Computed values

palladium (Pd) by PBE -> cell volume per atom 15.4 Å³/atom; vs observed: volume 14.71 Å³/atom (diffraction)
Zr5Nb2N7 (C2/m) by PBE -> cell volume per atom 11.8 Å³/atom
RuAl2 (I4/mmm) by PBEsol -> cell volume per atom 13.7 Å³/atom
PbSiC2 (Pmm2) by PBEsol -> cell volume per atom 15.2 Å³/atom
aluminum antimonate (AlSbO4) (P3_121) by PBEsol -> cell volume per atom 15.3 Å³/atom
aluminum phosphide (AlP) (P-6m2) by r2SCAN+D3(BJ) -> cell volume per atom 16.4 Å³/atom
platinum (Pt) by LAK -> cell volume per atom 16.1 Å³/atom; vs observed: volume 15.08 Å³/atom (diffraction)
Mo3ReS8 (P-6m2) by PBE+D3(BJ) -> cell volume per atom 17.1 Å³/atom